Q: What does r2SCAN+U give for CuMnRhO6 (C2/c)?
A: The magnetic moment is 0.00 μB per atom.

Task: estimate the DFT (r2SCAN) result for NbV2Sb (Ama2).
Answer: magnetic moment 0.00 μB per atom

Task: estimate the DFT (r2SCAN) result for Y₇C₂Sb₃ (Cmmm).
Answer: magnetic moment 0.00 μB per atom

Task: estimate the r2SCAN+rVV10 result for Pa2CCl2 (R-3m).
Answer: magnetic moment 0.00 μB per atom

Q: What does DFT (r2SCAN) give for K3Li2CuF9 (P-3m1)?
A: The magnetic moment is 0.07 μB per atom.

Task: estimate the r2SCAN+rVV10 result for KGdTe₂ (R-3m).
Answer: magnetic moment 0.00 μB per atom

Q: What does DFT (r2SCAN) give for TiMnCo2Pt2Al2 (P-4m2)?
A: The magnetic moment is 0.88 μB per atom.

In experiments on SrRuO3 (orthorhombic distorted perovskite (GdFeO3 type), Pnma), the saturation moment per atom is 0.28 μB (high-field magnetization).
Q: What does DFT (r2SCAN) give for monostrontium ruthenate (Cmcm)?
A: The magnetic moment is 0.00 μB per atom.

Task: estimate the DFT (r2SCAN) result for NbFe₂Ni (P4/mmm).
Answer: magnetic moment 0.71 μB per atom

Q: What does r2SCAN+U give for TlAg₂CuF₆ (P-1)?
A: The magnetic moment is 0.00 μB per atom.

Task: estimate the DFT (r2SCAN) result for Ba₃Pa₂PuN₆ (C2/m).
Answer: magnetic moment 0.00 μB per atom

Task: estimate the DFT (r2SCAN) result for V₆MoFe (P4/mmm).
Answer: magnetic moment 0.00 μB per atom

Task: estimate the r2SCAN+rVV10 result for Fr₂TaBr₆ (Fm-3m).
Answer: magnetic moment 0.11 μB per atom

Task: estimate the DFT (r2SCAN) result for HfCo2Zn (Fm-3m).
Answer: magnetic moment 0.00 μB per atom

Q: What does r2SCAN+U give for Rb₄CoO₄ (P-1)?
A: The magnetic moment is 0.00 μB per atom.

Q: What does DFT (r2SCAN) give for K₂Np₃O₈(SeO₃)₂ (P-1)?
A: The magnetic moment is 0.00 μB per atom.

Task: estimate the r2SCAN+rVV10 result for Cr₃Se₄ (P-3m1).
Answer: magnetic moment 1.43 μB per atom

Task: estimate the DFT (r2SCAN) result for Ti₂Fe₃ (I4/mmm).
Answer: magnetic moment 0.74 μB per atom

Q: What does r2SCAN+U give for CsKNpCl₆ (P-31c)?
A: The magnetic moment is 0.33 μB per atom.

Task: estimate the DFT (r2SCAN) result for YPu4O10 (I4/m).
Answer: magnetic moment 1.00 μB per atom

Task: estimate the DFT (r2SCAN) result for V3RuRh6 (P21/m).
Answer: magnetic moment 0.16 μB per atom

Task: estimate the DFT (r2SCAN) result for Ra2ZnReO6 (Fm-3m).
Answer: magnetic moment 0.10 μB per atom

Q: What does r2SCAN+rVV10 give for CoN2F2 (P-3m1)?
A: The magnetic moment is 0.00 μB per atom.

Task: estimate the r2SCAN+U result for RbSnMoF₆ (Imma).
Answer: magnetic moment 0.00 μB per atom